Simulation summary

We ran GGA-PBEsol on L10 TiGa (space group P4/mmm) (biaxial ε_∥ = +2.4%, (001) plane) and found that its volume is 15 A^3/atom.
When W3Mo3B2P2 (space group Amm2) (biaxial ε_∥ = -2%, (001) plane) is calculated with LDA, the volume is 12 A^3/atom.
When Sr4In2PN (space group Amm2) is calculated with r²SCAN, the volume is 30 A^3/atom.
Experiment gives CrP (Pnma) a volume of 12.47 Å³/atom (diffraction). When MnP-type CrP is calculated with MACE-MPA-0 (machine-learned potential), the volume is 12 A^3/atom.
Experimentally, unstrained HfSiO4 (I41/amd) has a volume of 10.73 Å³/atom (diffraction). When HfSiO4 (space group P-6m2) (biaxial ε_∥ = -1%, (10-10) plane) is calculated with SevenNet-0 (machine-learned potential), the volume is 23 A^3/atom.
We ran MACE-MPA-0 (machine-learned potential) on HfTa2MoC4 (space group R3m) and found that its volume is 11 A^3/atom.
As measured, Si (Fd-3m) has a volume of 20.02 Å³/atom (300 K, diffraction). We ran GGA-PBE on simple cubic Si and found that its volume is 16 A^3/atom.
When GaAlSb2 (space group P3m1) is calculated with PET-OMat-S (machine-learned potential), the volume is 30 A^3/atom.
In experiments on SbK3 (Fm-3m), the volume is 38.29 Å³/atom (diffraction). When cubic SbK3 (space group Fm-3m) is calculated with SCAN, the volume is 37 A^3/atom.
Experimentally, unstrained TiS (P63/mmc) has a volume of 15.18 Å³/atom (diffraction). When NiAs-type TiS (+1.6% [0001] uniaxial strain) is calculated with GGA-PBEsol, the volume is 14 A^3/atom.
When Ba3Ru2O7 (space group I4/mmm) (-1% [001] uniaxial strain) is calculated with MACE-MPA-0 (machine-learned potential), the volume is 15 A^3/atom.
When Hf3SSe5 (space group R3) is calculated with r²SCAN+D3(BJ), the volume is 25 A^3/atom.
When VSiC2 (space group P3m1) is calculated with PET-MAD-S 1.6 (machine-learned potential), the volume is 11 A^3/atom.
We ran GFN1-xTB (tight binding) on InGa3Al2P2As4 (space group P1) (P1 order with 50% unlike pairs) and found that its volume is 23 A^3/atom.
We ran rev-vdW-DF2 on Ge2As2Te5 (space group P-3m1) (biaxial ε_∥ = -1.2%, (0001) plane) and found that its volume is 28 A^3/atom.
When CuIn2 (space group Immm) is calculated with GGA-PBEsol, the volume is 20 A^3/atom.
We ran SevenNet-0 (machine-learned potential) on WTaAg2 (space group Imm2) (at a pressure of 3 GPa) (remark: doubtful: it relaxed to a cell whose proportions differ from the given one's by over 8%) and found that its volume is 17 A^3/atom.
We ran LDA on B4Ge (space group R-3m) and found that its volume is 9 A^3/atom.
When PbCdSSe (space group R3m) (biaxial ε_∥ = +1%, (11-20) plane) is calculated with PET-OMAD-S (machine-learned potential), the volume is 24 A^3/atom.
When Sn3SiGe4 (space group Cm) (biaxial ε_∥ = -0.5%, (001) plane) is calculated with r²SCAN, the volume is 27 A^3/atom.
When TiWSi4 (space group F222) (biaxial ε_∥ = +1.6%, (001) plane) is calculated with RPBE, the volume is 14 A^3/atom.
We ran PET-OMat-S (machine-learned potential) on Tl3PBr6 (space group Fm-3m) and found that its volume is 36 A^3/atom.
We ran MACE-MPA-0 (machine-learned potential) on NaLaZr2O6 (space group P4/mmm) and found that its volume is 14 A^3/atom.
Experiment gives AgGaTe2 (I-42d) a volume of 29.51 Å³/atom (diffraction). We ran PBEsol+D3 on AgGaTe2 (space group I-42d) and found that its volume is 29 A^3/atom.